Computed values

OFR2 run on Mn₂RuSi (F4̄3m) (remark: doubtful) finished: total magnetic moment per atom = 0.50 Bohr magnetons per atom
DFT-r2SCAN run on In₂Al₅As₅Bi₂ (R3m) finished: V/N = 26.9 Å3/atom
DFT-r2SCAN run on TiSn₃S₅Se₃ (R3m) finished: calculated band gap = 0.50 eV
PET-OMat-S (machine-learned potential) run on Co2P2O7 (C2/m) finished: V/N = 11.1 Å3/atom; vs observed: volume 11.36 Å³/atom (298 K, diffraction)
HSE06+D3 run on BiF3 (Cmcm) finished: calculated band gap = 6.40 eV
SCAN+rVV10 run on NbRuCo2 (P4/mmm), +1.5% shear strain between [001] and [110] finished: density of states within about 0.2 eV of the Fermi energy = 0.857 states/eV per atom, Fermi velocity averaged over the Fermi surface = 3.620 10⁵ m/s, energy relative to the unstrained structure = 1.528 meV/atom, stress in shear = 2.761 GPa
PET-OMat-S+D3(BJ) (machine-learned potential) run on Li₃BrICl (Cc) finished: polycrystalline transverse sound velocity = 1.516 km/s, θ_D from the mean sound velocity = 175.2 K
HISS run on Ca₂Co₄Si₂GeSb (Amm2) finished: density of states within about 0.4 eV of the Fermi energy = 0.199 states/eV per atom, E_mix (ref. CaCo₂SiGe and CaCo₂SiSb, both I4mm) = 10.73 meV/atom
DFT-PBEsol run on CaFeBiHfO6 (R3) (remark: not the ground state) finished: reciprocal of the direction-averaged inverse hole effective mass = 2.196 m_0, Hill shear modulus = 45.96 GPa, Young's modulus (Voigt–Reuss–Hill average) = 124.1 GPa, elastic stiffness coefficient c11 = 237.2 GPa, elastic stiffness coefficient c12 = 133.2 GPa, elastic stiffness coefficient c13 = 97.77 GPa
DFT-r2SCAN run on ZnGeN₂ (R3̄m), (101̄0) in-plane biaxial strain of -1% finished: energy relative to the unstrained structure = 3.039 meV/atom, ⟨σ_∥⟩ (tension positive) = -5.067 GPa
DFT-r2SCAN run on TiRhNi₂ (I4/mmm) finished: V/N = 12.4 Å3/atom
DFT-PBEsol run on Ag₃CoAl₄ (P4/mmm) finished: calculated band gap = 0.00 eV